Simulation summary

| compound | symmetry | case | functional | remark | result | experimental value |
|---|---|---|---|---|---|---|
| RuIrNiSi6 | Imm2 | - | RPBE | - | volume 15 Å³ per atom | - |
| tetragonal Fe2CoPd | #123 | - | PET-OMat-S (machine-learned potential) | - | bulk modulus 147 GPa | - |
| hexagonal ZrMoS4 | #187 | - | BLYP | doubtful | density of states within about 0.2 eV of the Fermi level 0.164 states/eV per atom | - |
| tetragonal ZrMoSe8 | #89 | - | DFT-LDA | - | volume 22 Å³ per atom | - |
| monoclinic ordered Sn0.5Si0.5O2 | #12 | -1% biaxial strain in the (100) plane | GGA-PBEsol | - | theoretical band gap 2.7 eV | - |
| MnCo7 | P4/mmm | - | DFT-LDA | - | density of states within about 0.2 eV of the Fermi level 1.476 states/eV per atom; spin polarisation near the Fermi level -64.75 %; largest spin moment on one atom 2.751 μB | - |
| α-PbO2-type SnO2 | Pbcn | - | GGA-PBEsol | - | theoretical band gap 1.2 eV | SnO2 (Pbcn): band gap = 3.74 eV (film, optical transmission) |
| rock-salt ZnO | - | - | SevenNet-l3i5+D3(BJ) (machine-learned potential) | - | volume 10 Å³ per atom | ZnO (P63mc): volume = 11.90 Å³/atom (298 K, diffraction) |
| orthorhombic Mg3SSeTe | #44 | - | HSE06@PBE | - | theoretical band gap 2.7 eV | - |
| monoclinic CoRuGeSi | #4 | on the lattice of CoNiGeSi | GGA-PBE | - | density of states within about 0.2 eV of the Fermi level 0.530 states/eV per atom; largest spin moment on one atom 0.645 μB | - |
| monoclinic YSc2Ga3N6 | #5 | +1% biaxial strain in the (010) plane | GGA-PBEsol | - | longest distance from N to its first shell of neighbours 2.363 Å; strain normal to the (010) plane -0.537 % | - |
| cubic Y2Mn2S7 | #227 | - | GGA-PBEsol | - | formation energy -1.2 eV per atom | - |
| B2 ScRu | Pm-3m | - | AM05+SOC | - | density of states within about 0.2 eV of the Fermi level 0.923 states/eV per atom; mean Fermi velocity 5.110 10⁵ m/s | - |
| VTi3Si4 | Pm | on the lattice of HfTi3Si4 | r2SCAN+rVV10 | - | density of states within about 0.2 eV of the Fermi level 0.547 states/eV per atom | - |
| monoclinic InGa3N2As2 | #6 | +0.75% biaxial strain in the (001) plane | PET-MAD-S 1.6 (machine-learned potential) | - | volume 18 Å³ per atom | - |
| epsilon-Co3N | - | - | GGA-PBE | - | density of states within about 0.2 eV of the Fermi level 1.213 states/eV per atom; spin polarisation near the Fermi level -52.89 %; largest spin moment on one atom 1.012 μB | - |